Task: estimate the LDA result for SnMoSe4 (space group #8) (at 8 GPa).
Answer: power reflection coefficient at 589 nm 49.92 %, optical constant n at 589 nm 2.964, imaginary refractive index (589 nm) 2.822, optical constant n at 193 nm 1.350 and imaginary refractive index (193 nm) 2.449

Task: estimate the v2-sregTM result for ScIrCoGe (space group F-43m) (on the lattice of ScIrCoSn).
Answer: magnetic moment per atom 0.27 Bohr magnetons per atom

Task: estimate the MACE-MPA-0 (machine-learned potential) result for CrMnAs2 (space group #31) (+0.5% biaxial strain in the (100) plane).
Answer: energy difference ΔE with respect to the unstrained lattice 0.348 meV/atom and mean in-plane normal stress in the tension-positive convention 0.704 GPa

Q: What does r²SCAN give for LiBi4Sb3O14 (space group C2/c) (remark: doubtful)?
A: The orientationally averaged effective hole mass (harmonic average) is 3.912 mₑ.

Q: What does r²SCAN give for Mg4NiO5 (space group #12) (spins up-up-down)?
A: The maximum atom-resolved spin moment is 1.623 Bohr magnetons and the relative energy E_rel (ferromagnetic start = 0) is 5.573 meV per Ni atom.

Task: estimate the GGA-PBEsol result for TiNbSb (space group #107).
Answer: atomic volume 18.1 Å3/atom

Q: What does HSE give for Ba3MnBi2O9 (space group P-3m1)?
A: The DOS near EF (about ±0.4 eV) is 0.074 states/eV per atom, the spin polarization near EF is 9.65 % and the maximum atom-resolved spin moment is 3.144 Bohr magnetons.

Q: What does HSE06+D3 give for alpha-elemental nitrogen (space group #205)?
A: The computed direct band gap is 9.608 eV.
In experiments on N2 (Pa-3), the optical gap is 8.5 eV (film, 6 K, VUV absorption).

Task: estimate the r²SCAN result for Na3Mn2BiO6 (space group C2/m).
Answer: computed direct band gap 1.402 eV

Task: estimate the r²SCAN result for ordered Hf0.2Ti0.8N (space group #139).
Answer: DOS near EF (about ±0.2 eV) 0.412 states/eV per atom, Hill shear modulus 188.8 GPa, modulus of elasticity (Hill average) 463.8 GPa, single-crystal elastic constant C11 532.6 GPa, single-crystal elastic constant C12 201.6 GPa and single-crystal elastic constant C13 133.1 GPa
In the lab, Hf0.2Ti0.8N (alloy, Fm-3m) shows a Young's modulus of 447 GPa (film, Berkovich nanoindentation).

Q: What does WC give for Cd3Sn2Se2Te3 (space group C2/m) (+0.75% biaxial strain in the (001) plane)?
A: The DOS near EF (about ±0.2 eV) is 0.117 states/eV per atom.

Q: What does LDA give for diantimony trisulfide (Sb2S3) (space group #167)?
A: The computed direct band gap is 0.800 eV.
Experimentally, Sb2S3 (Pnma) has a smallest direct gap of 1.72 eV (single crystal, optical absorption).

Task: estimate the r²SCAN result for ordered Ge0.5Si3.5C (space group #160) (-0.5% biaxial strain in the (11-20) plane).
Answer: atomic volume 16.3 Å3/atom

Task: estimate the WC result for BaZrNi2Sb2 (space group #160).
Answer: computed bandgap 0.00 eV

Task: estimate the r²SCAN result for Ti2CSb (space group #194).
Answer: single-crystal elastic constant C33 243.3 GPa, single-crystal elastic constant C44 97.59 GPa, Poisson's ratio νH in the Hill approximation 0.324, polycrystalline P-wave velocity 5.895 km s⁻¹, speed of sound (shear waves, polycrystal) 3.009 km s⁻¹ and Debye temperature from elastic wave velocities 407.7 K

Task: estimate the r²SCAN result for ScAgCd2 (space group Fm-3m).
Answer: lowest zone-center optical phonon frequency (negative if imaginary) 105.8 cm-1